DFT results

According to DFT-PBEsol, L12 Ni3Fe [Pm-3m] has an elastic stiffness constant C44 of 145.4 GPa, a highest spin moment of any atom of 2.828 Bohr magnetons, a Voigt-Reuss-Hill Poisson ratio ν_VRH of 0.293, a v_L (polycrystal) of 6.348 km/s, a polycrystalline transverse sound velocity of 3.434 km/s and a Θ_D (elastic) of 519.5 K. As measured, it has a C44 of 124 GPa (298 K) and an ordered moment of 2.97 μB (for Fe, neutron diffraction). As measured, Ni3Fe (phase not stated) has a Debye temperature of 400 K (calorimetric, approximate value, specific heat). At the PET-OMat-S (machine-learned potential) level, Co2Hf3Ni [P-3m1] shows an elastic stiffness constant C44 of 19.98 GPa, a Voigt-Reuss-Hill Poisson ratio ν_VRH of 0.422, a v_L (polycrystal) of 3.820 km/s, a polycrystalline transverse sound velocity of 1.403 km/s and a Θ_D (elastic) of 189.2 K. At the PET-MAD-S 1.6 (machine-learned potential) level, Cd3HgS3Se [P4/mmm] shows an elastic stiffness constant C44 of 31.62 GPa, a Voigt-Reuss-Hill Poisson ratio ν_VRH of 0.313, a v_L (polycrystal) of 4.072 km/s, a polycrystalline transverse sound velocity of 2.126 km/s and a Θ_D (elastic) of 256.1 K. According to DFT-PBEsol, Cu2InU2 [P4/mbm] (remark: not the ground state) has an elastic stiffness constant C44 of 53.85 GPa. According to MACE-MPA-0 (machine-learned potential), Hf4NbN4 [I4/m] has an elastic stiffness constant C44 of 109.7 GPa, a Voigt-Reuss-Hill Poisson ratio ν_VRH of 0.300, a v_L (polycrystal) of 5.649 km/s, a polycrystalline transverse sound velocity of 3.020 km/s and a Θ_D (elastic) of 430.7 K. At the MACE-MPA-0 (machine-learned potential) level, Ir5CuAl4 [P4/mmm] shows an elastic stiffness constant C44 of 134.1 GPa, a Voigt-Reuss-Hill Poisson ratio ν_VRH of 0.310, a v_L (polycrystal) of 5.400 km/s, a polycrystalline transverse sound velocity of 2.834 km/s and a Θ_D (elastic) of 396.0 K. According to HSEsol, TiAg2Al [Fm-3m] has an elastic stiffness constant C44 of 84.90 GPa and a Voigt-Reuss-Hill Poisson ratio ν_VRH of 0.377. At the MACE-MPA-0 (machine-learned potential) level, CoAu2Cu3Sn6 [P3m1] shows an elastic stiffness constant C44 of 31.77 GPa, a Voigt-Reuss-Hill Poisson ratio ν_VRH of 0.348, a v_L (polycrystal) of 3.521 km/s, a polycrystalline transverse sound velocity of 1.702 km/s and a Θ_D (elastic) of 208.8 K. According to PET-OMat-S (machine-learned potential), HfTiMoPd [P4mm] has an elastic stiffness constant C44 of 43.22 GPa, a Voigt-Reuss-Hill Poisson ratio ν_VRH of 0.354, a v_L (polycrystal) of 4.589 km/s, a polycrystalline transverse sound velocity of 2.181 km/s and a Θ_D (elastic) of 283.8 K. According to MACE-MPA-0 (machine-learned potential), C3MoTa3W2 [P3m1] has an elastic stiffness constant C44 of 97.35 GPa, a Voigt-Reuss-Hill Poisson ratio ν_VRH of 0.325, a v_L (polycrystal) of 5.661 km/s, a polycrystalline transverse sound velocity of 2.883 km/s and a Θ_D (elastic) of 407.3 K. According to DFT-PBEsol, Hg5CrNi2O8 [P4/mmm] (remark: doubtful: it relaxed to a cell whose proportions differ from the given one's by over 8%) has an elastic stiffness constant C44 of -65.68 GPa and a highest spin moment of any atom of 2.328 Bohr magnetons. At the PET-OMat-S (machine-learned potential) level, Pt6NiBi [P4/mmm] shows an elastic stiffness constant C44 of 31.82 GPa, a Voigt-Reuss-Hill Poisson ratio ν_VRH of 0.414, a v_L (polycrystal) of 3.532 km/s, a polycrystalline transverse sound velocity of 1.353 km/s and a Θ_D (elastic) of 180.2 K. According to PET-MAD-S 1.6 (machine-learned potential), H6SnZn [R-3] (remark: doubtful) has an elastic stiffness constant C44 of 40.86 GPa, a Voigt-Reuss-Hill Poisson ratio ν_VRH of 0.266, a v_L (polycrystal) of 5.347 km/s, a polycrystalline transverse sound velocity of 3.019 km/s and a Θ_D (elastic) of 438.9 K. According to PET-MAD-S 1.6 (machine-learned potential), As2In3La [P-3m1] has an elastic stiffness constant C44 of 13.00 GPa and a Voigt-Reuss-Hill Poisson ratio ν_VRH of 0.420. At the rev-vdW-DF2 level, B2 InY [Pm-3m] shows an elastic stiffness constant C44 of 46.16 GPa and a Voigt-Reuss-Hill Poisson ratio ν_VRH of 0.340. According to PET-OMAD-S (machine-learned potential), Al2Ge2KNa [P4mm] has an elastic stiffness constant C44 of 13.60 GPa and a Voigt-Reuss-Hill Poisson ratio ν_VRH of 0.227. According to DFT-PBEsol, MoFe2Pt [I-4m2] has an elastic stiffness constant C44 of 145.2 GPa, a Voigt-Reuss-Hill Poisson ratio ν_VRH of 0.299, a v_L (polycrystal) of 5.553 km/s, a polycrystalline transverse sound velocity of 2.972 km/s and a Θ_D (elastic) of 421.7 K. At the r2SCAN+D3(BJ) level, Bi4STe2 [R-3m] shows an elastic stiffness constant C44 of 21.51 GPa and a Voigt-Reuss-Hill Poisson ratio ν_VRH of 0.270. At the MACE-MPA-0 (machine-learned potential) level, Al2Ba3O6 [I4/mmm] shows an elastic stiffness constant C44 of 47.35 GPa and a Voigt-Reuss-Hill Poisson ratio ν_VRH of 0.286. According to MACE-MPA-0 (machine-learned potential), Co2Pd7 [P-31m] has an elastic stiffness constant C44 of 58.58 GPa, a Voigt-Reuss-Hill Poisson ratio ν_VRH of 0.338, a v_L (polycrystal) of 4.740 km/s, a polycrystalline transverse sound velocity of 2.348 km/s and a Θ_D (elastic) of 320.9 K. At the DFT-HSE06 level, CrNaS2 [P-3m1] (lattice fixed to that of NaRhS2) shows an elastic stiffness constant C44 of 36.65 GPa, a highest spin moment of any atom of 3.005 Bohr magnetons, a Voigt-Reuss-Hill Poisson ratio ν_VRH of 0.239, a v_L (polycrystal) of 6.303 km/s, a polycrystalline transverse sound velocity of 3.692 km/s and a Θ_D (elastic) of 467.7 K. In experiments on unstrained CrNaS2 (O3-type layered, rhombohedral, R-3m), the ordered moment is 3 μB (for Cr, quoted experimental value). According to PET-OMAD-S (machine-learned potential), Ag3AsS4 [I-42m] has an elastic stiffness constant C44 of 18.37 GPa, a Voigt-Reuss-Hill Poisson ratio ν_VRH of 0.401, a v_L (polycrystal) of 3.979 km/s, a polycrystalline transverse sound velocity of 1.621 km/s and a Θ_D (elastic) of 195.3 K. At the MACE-MPA-0 (machine-learned potential) level, Hg3STe3Zn [R3m] shows an elastic stiffness constant C44 of 13.26 GPa, a Voigt-Reuss-Hill Poisson ratio ν_VRH of 0.326, a v_L (polycrystal) of 2.935 km/s, a polycrystalline transverse sound velocity of 1.492 km/s and a Θ_D (elastic) of 155.6 K. According to DFT-PBEsol, CGaV3 [Pm-3m] (lattice fixed to that of Ti3GaC) has an elastic stiffness constant C44 of 36.44 GPa, a highest spin moment of any atom of 0.595 Bohr magnetons, a Voigt-Reuss-Hill Poisson ratio ν_VRH of 0.326, a v_L (polycrystal) of 5.485 km/s, a polycrystalline transverse sound velocity of 2.787 km/s and a Θ_D (elastic) of 386.1 K. At the SevenNet-l3i5 (machine-learned potential) level, FeV6W [P4/mmm] shows an elastic stiffness constant C44 of 29.93 GPa, a Voigt-Reuss-Hill Poisson ratio ν_VRH of 0.405, a v_L (polycrystal) of 5.367 km/s, a polycrystalline transverse sound velocity of 2.142 km/s and a Θ_D (elastic) of 304.4 K. According to PET-OMat-S (machine-learned potential), O6Sn2V [P42/mnm] (remark: not the ground state) has an elastic stiffness constant C44 of 94.25 GPa and a Voigt-Reuss-Hill Poisson ratio ν_VRH of 0.296. At the PET-OMat-S (machine-learned potential) level, C3In3Sc [P63/mmc] shows an elastic stiffness constant C44 of 56.39 GPa, a Voigt-Reuss-Hill Poisson ratio ν_VRH of 0.256, a v_L (polycrystal) of 5.436 km/s, a polycrystalline transverse sound velocity of 3.113 km/s and a Θ_D (elastic) of 410.6 K. According to PET-OMat-S (machine-learned potential), Co4P3Sr [P4/mmm] has an elastic stiffness constant C44 of 55.97 GPa, a Voigt-Reuss-Hill Poisson ratio ν_VRH of 0.244, a v_L (polycrystal) of 5.739 km/s, a polycrystalline transverse sound velocity of 3.338 km/s and a Θ_D (elastic) of 452.2 K. According to GFN1-xTB (tight binding), Ir8Nb [I4/mmm] has an elastic stiffness constant C44 of 98.89 GPa, a Voigt-Reuss-Hill Poisson ratio ν_VRH of 0.281, a v_L (polycrystal) of 4.140 km/s, a polycrystalline transverse sound velocity of 2.286 km/s and a Θ_D (elastic) of 306.7 K. At the Stillinger-Weber (force field) level, Hg2SSe3Zn2 [P3m1] shows an elastic stiffness constant C44 of 21.22 GPa, a Voigt-Reuss-Hill Poisson ratio ν_VRH of 0.326, a v_L (polycrystal) of 3.814 km/s, a polycrystalline transverse sound velocity of 1.937 km/s and a Θ_D (elastic) of 222.1 K. According to PET-OMat-S+D3(BJ) (machine-learned potential), Ge2S6Se4Sn3 [P3m1] has an elastic stiffness constant C44 of 9.38 GPa and a Voigt-Reuss-Hill Poisson ratio ν_VRH of 0.301. According to PET-MAD-S 1.6 (machine-learned potential), BiNaSn [P63mc] has an elastic stiffness constant C44 of 12.27 GPa, a Voigt-Reuss-Hill Poisson ratio ν_VRH of 0.284, a v_L (polycrystal) of 2.582 km/s, a polycrystalline transverse sound velocity of 1.418 km/s and a Θ_D (elastic) of 146.8 K.